Computed values

Q: What does PBEsol give for the (100) face of SnPtRuSc (space group I4̄m2, #119) (8.6 Å thick)?
A: The surface energy γ is 1.74 J/m2.

Q: What does N12 give for Ni₃Pd₄Co₂Fe₃ (space group Pmm2, #25)?
A: The DOS near EF (about ±0.4 eV) is 0.919 states/eV per atom, the spin polarization near the Fermi level is -63.55 % and the largest atomic spin magnetic moment is 2.938 μ_B.

Q: What does r2SCAN give for a (001)-oriented slab of InCu₅Au₆ (~13 Å thick ({110} of the parent cubic lattice))?
A: The DOS near EF (about ±0.2 eV) is 0.267 states/eV per atom.

Q: What does r2SCAN give for neutral Arᵢ in VSc₂MgO₆ (space group P1, #1) (periodic cell with 30 atoms) (remark: doubtful)?
A: The theoretical largest Eg near the Fermi energy is 1.370 eV.

Task: estimate the HSE06 result for Mg2Zn2S3Te (space group Cm).
Answer: volume per atom 23.5 Å³/atom

As measured, Ru3Nb (phase not stated) has a band gap of 0 eV (a metal, no gap).
Q: What does optB88-vdW give for Ru₃Nb (space group I4/mmm, #139)?
A: The theoretical band gap Eg is 0.00 eV.

Task: estimate the r2SCAN result for the (100) face of CrP (space group I4₁md, #109) (7.5 Å thick) (remark: doubtful).
Answer: vacuum work function 4.67 eV

Q: What does HSE06 give for the (010) face of Zn₅Pd₆Hf (space group Cmmm, #65) (6.0 Å thick)?
A: The vacuum work function is 4.38 eV.

Task: estimate the r2SCAN+rVV10 result for the (100) face of AgCs₃F₄ (space group Immm, #71) (10.1 Å thick).
Answer: surface energy γ 0.45 J/m2

Task: estimate the HSE06 result for GaIr₆Mo (space group P4/mmm, #123).
Answer: elastic stiffness coefficient c33 576.9 GPa, elastic stiffness coefficient c44 259.2 GPa, highest zone-center phonon frequency of the computed cell 210.7 cm-1, Poisson's ratio from the Hill-averaged bulk and shear moduli 0.261, longitudinal wave velocity of the polycrystalline aggregate 5.579 km s⁻¹ and polycrystalline transverse sound velocity 3.175 km s⁻¹

Q: What does PBEsol give for the (100) face of Al₅ZrSc₂ (space group I4/mmm, #139) (4.1 Å thick)?
A: The surface energy γ is 1.55 J/m2.

Experimentally, V3B4 (Immm) has a volume of 8.52 Å³/atom (diffraction).
Task: estimate the MACE-MPA-0 (machine-learned potential) result for V₃B₄ (space group Immm, #71).
Answer: volume per atom 8.6 Å³/atom